Simulation summary

RuNi2Cu2Al5 intermetallic, film, in (110) orientation,, with a thickness of about 8 Å, orientation given in the ordered crystal's own axes | BEEF-vdW | work function: 4.90 eV
YAlSi2 (yttrium aluminum silicide) (P-3m1, trigonal), (10-11) slab, film thickness 16.9 Å | DFT (r2SCAN) | specific surface energy: 1.42 J m-2
MoSSe3W (Pmm2, orthorhombic), Sb at the S position (Sb_S), substituted fraction x = 1/8 | DFT (r2SCAN) (remark: doubtful) | net μ_spin per cell: 0.221 μB | largest single-site spin moment (m_max): 0.042 μB
Ti3Pd (Pm-3n), Nb substituting for Ti, 1 in 24 | BEEF-vdW | density of states N(E) averaged over approximately EF ± 0.4 eV: 1.326 states/eV per atom
ordered ZnP0.5As1.5 (Cmc2_1, orthorhombic) | DFT-PBEsol | volume: 21.4 Å3/atom
HfZrNi4 (F-43m), neutral Ni-on-Zr antisite, 24-atom cell, from the pure elements | r2SCAN+rVV10 | E_form: -0.16 eV
TlGaSe2 (thallium gallium selenide) (I4/mcm, tetragonal), (100) slab, film thickness 8.0 Å | hybrid DFT (HSE06) | theoretical band-gap energy: 1.52 eV; vs lab value: bulk TlGaSe2 (monoclinic, C2/c): band gap = 1.95 eV (indirect)
(001)-oriented Ag2AsS4Tl surface (I222, orthorhombic), film thickness 12.1 Å | DFT-PBEsol | specific surface energy: 0.17 J m-2
LiRh4GaO8 (lithium rhodium gallium oxide) (F-43m, cubic), neutral Rh on the Ga site (Rh_Ga), relative to the pure elements, supercell of 56 atoms | PET-OMat-S (machine-learned potential) | E_form: 3.48 eV
AsFeO4 (C2, monoclinic) | HLE17 | largest single-site spin moment (m_max): 3.972 μB; vs lab value: AsFeO4 (P21/c): ordered moment = 4.01 μB (for Fe, 4.2 K, time-of-flight neutron powder diffraction)
(010)-oriented AlBInP3 surface (Imm2, orthorhombic), film thickness 5.5 Å | TASK (remark: doubtful) | work function: 4.99 eV
CaYSc2Se4 (calcium yttrium scandium selenide) (P2/m, monoclinic), Sr at the Ca position (Sr_Ca), substituted fraction x = 1/4 | DFT-PBEsol | density of states N(E) averaged over approximately EF ± 0.4 eV: 0.492 states/eV per atom